DFT results

r2SCAN+D3(BJ)-ATM gives a Si-on-In substitution (Si_In) (site 3 of 3) in triclinic Ga₅In₃P₂As₆ (P1) (1 out of 6) a calculated widest gap near the Fermi level of 0.628 eV and a calculated gap between filled and empty levels of 0.000 eV.

rSCAN gives a neutral Sc vacancy in Sc6InN7 (R-3) (28-atom cell) (remark: doubtful: the moment doesn't fit the electron count, so bands are partly filled on this k-mesh) a calculated widest gap near the Fermi level of 1.308 eV and a calculated gap between filled and empty levels of 0.000 eV.

HSE06 gives a neutral missing Rb atom (v_Rb) in tetragonal HfRb₂ClBr₅ (I4mm) (36-atom host supercell) (remark: doubtful: a missing or small moment may come from starting with too little spin, or none) a calculated widest gap near the Fermi level of 4.337 eV.

HSE06 predicts that a Bi-on-Mg substitution (Bi_Mg) (site 2 of 2) in orthorhombic MgS (magnesium sulfide) (Pmmn) (1 out of 24) has a calculated widest gap near the Fermi level of 1.339 eV, a calculated gap between filled and empty levels of 1.339 eV and a net spin moment of the cell of 1 μB.

HSE06 gives Zn substituting for Cd (3-fold site) in KCd4P3 (R-3m) (1 in 16) a calculated widest gap near the Fermi level of 0.764 eV and a calculated gap between filled and empty levels of 0.764 eV.

HSE06 predicts that Ni substituting for Sn in Cu2ZnSnS4 (I-4) (1 in 5) has a calculated widest gap near the Fermi level of 0.571 eV, a calculated gap between filled and empty levels of 0.000 eV, a net spin moment of the cell of 2 μB and a largest spin moment on one atom of 1.581 μB.

HISS gives monoclinic TaAt₄ (C2/m) a calculated widest gap near the Fermi level of 0.917 eV and a calculated gap between filled and empty levels of 0.917 eV.

HSE06 gives Zn substituting for Ag (site 2 of 2) in Ag3AsS4 (Pmn21) (1 in 12) (remark: doubtful) a calculated widest gap near the Fermi level of 0.827 eV.

HSE06 predicts that a neutral Na self-interstitial (Naᵢ) in rhombohedral CsNaTlBi intermetallic (R3m) (32-atom host supercell) has a calculated widest gap near the Fermi level of 0.704 eV and a calculated gap between filled and empty levels of 0.000 eV.

r2SCAN+D3(BJ)-ATM gives a neutral missing Y atom (v_Y) in orthorhombic AgYSrSTe₂ (Cmcm) (36-atom host supercell) (remark: doubtful: the cell, or its vacuum, may be too small for this result) a calculated widest gap near the Fermi level of 1.072 eV.

HSE03 predicts that monoclinic Zn₄HgS₄Se (Cm) has a calculated widest gap near the Fermi level of 1.681 eV and a calculated gap between filled and empty levels of 1.681 eV.

PBEsol0 predicts that a neutral Zn vacancy in MgZnSeTe (R3m) (28-atom cell) has a calculated widest gap near the Fermi level of 1.623 eV and a largest spin moment on one atom of 0.347 μB.

HSE06 gives a P-on-Se substitution (P_Se) in rhombohedral Ag₃NO₃Se (R3c) (1 out of 4) a calculated widest gap near the Fermi level of 1.500 eV, a calculated gap between filled and empty levels of 0.000 eV, a net spin moment of the cell of 1 μB and a largest spin moment on one atom of 0.296 μB.

HSE06+D3(BJ) predicts that a P-on-S substitution (P_S) (1-fold site) in tetragonal Bi₂OS₂ (P4/nmm) (with 5% phosphorus) (remark: doubtful) has a calculated widest gap near the Fermi level of 0.573 eV. Experiment gives undoped Bi2OS2 (tetragonal layered, CeOBiS2 type, P4/nmm) a band gap of 0.99 eV (powder, diffuse reflectance).

PBE0 gives a vanadium-on-Ti substitution in monoclinic Cr₂TiO₄ (chromium titanium oxide) (C2/c) (1 out of 4) a calculated widest gap near the Fermi level of 3.413 eV, a calculated gap between filled and empty levels of 3.413 eV, a net spin moment of the cell of 1 μB and a largest spin moment on one atom of 3.166 μB.

DD-RSH-CAM predicts that a neutral missing P atom (v_P) (site 1 of 2) in triclinic Cd₂P₂O₇ (P-1) (44-atom host supercell) has a calculated widest gap near the Fermi level of 5.817 eV, a calculated gap between filled and empty levels of 5.817 eV, a net spin moment of the cell of 1 μB and a largest spin moment on one atom of 0.413 μB.

HSE06 gives a neutral O interstitial in MgNb2O6 (P21/c) (36-atom cell) a calculated widest gap near the Fermi level of 4.045 eV and a calculated gap between filled and empty levels of 4.045 eV. Measurements on undoped MgNb2O6 (Pbcn) find an optical gap of 4.2 eV (single crystal, 15 K, optical absorption edge).

B3LYP gives a S-on-F substitution (S_F) in trigonal Na₂TiF₆ (sodium titanium fluoride) (P-31m) (1 out of 18) a calculated widest gap near the Fermi level of 2.382 eV, a calculated gap between filled and empty levels of 2.382 eV, a net spin moment of the cell of 1 μB and a largest spin moment on one atom of 0.666 μB.

TM gives an Al-on-Cd substitution (Al_Cd) in tetragonal Cs₃CdBr₅ (cesium cadmium bromide) (I4/mcm) (1 out of 4) a calculated widest gap near the Fermi level of 2.838 eV and a calculated gap between filled and empty levels of 0.117 eV.

MS2 predicts that YGe2TaO8 (I-4) has a calculated widest gap near the Fermi level of 3.652 eV and a calculated gap between filled and empty levels of 3.652 eV.

HSE06 predicts that a Li-on-Ga substitution (Li_Ga) in tetragonal Ga₂S₂Te (I4₁md) (1 out of 12) has a calculated widest gap near the Fermi level of 1.591 eV and a calculated gap between filled and empty levels of 1.591 eV.

PBEsol gives a Sn-on-Pb substitution (Sn_Pb) in monoclinic PbTiO₃ (lead titanium oxide) (P2₁/m) (1 out of 6) a calculated widest gap near the Fermi level of 2.434 eV and a calculated gap between filled and empty levels of 2.434 eV.

HSE06 gives an Ag-on-Cu substitution (Ag_Cu) in trigonal FrCu₃S₂ (francium copper sulfide) (P-3m1) (1 out of 18) a calculated widest gap near the Fermi level of 2.904 eV and a calculated gap between filled and empty levels of 2.904 eV.

r2SCAN gives a neutral missing Al atom (v_Al) (site 1 of 3) in rhombohedral GaAl₅Sb₆ (gallium aluminum antimonide) (R3) (48-atom host supercell) a calculated widest gap near the Fermi level of 0.931 eV and a calculated gap between filled and empty levels of 0.000 eV.

HSE06 predicts that orthorhombic Zn₃CdS₂Se₂ (Amm2) has a calculated widest gap near the Fermi level of 2.353 eV and a calculated gap between filled and empty levels of 2.353 eV.

PBEsol gives a neutral O self-interstitial (Oᵢ) in rhombohedral FeRb₂Se₂O₆ (R-3m) (44-atom host supercell) (remark: doubtful) a calculated widest gap near the Fermi level of 0.543 eV.

AK13 predicts that orthorhombic Au₂Na₄AsSb (Amm2) has a calculated widest gap near the Fermi level of 1.458 eV and a calculated gap between filled and empty levels of 1.458 eV.

HSE06 predicts that a Hg-on-Zn substitution (Hg_Zn) in orthorhombic ordered Mg₀.₇₅Zn₀.₂₅O (Imm2) (1 out of 8) has a calculated widest gap near the Fermi level of 3.484 eV and a calculated gap between filled and empty levels of 3.484 eV.

HSE06 gives a N-on-O substitution (N_O) (3-fold site) in monoclinic AgPd₂AuO₄ (silver palladium gold oxide) (P2/m) (1 out of 12) a calculated widest gap near the Fermi level of 0.311 eV and a calculated gap between filled and empty levels of 0.000 eV.

HSE06 predicts that GeAs2Te4 (R-3m) has a calculated widest gap near the Fermi level of 0.543 eV and a calculated gap between filled and empty levels of 0.543 eV.

SOGGA11-X predicts that monoclinic FePTe (P2₁/c) has a calculated widest gap near the Fermi level of 3.360 eV and a calculated gap between filled and empty levels of 3.360 eV.

PBEsol gives a F-on-O substitution (F_O) (4-fold site) in polar orthorhombic HfO₂ (Pca2₁) (1 out of 16) a calculated widest gap near the Fermi level of 4.285 eV and a calculated gap between filled and empty levels of 0.000 eV. Measurements on undoped HfO2 (phase not stated) find a band gap of 5.8 eV (approximate value).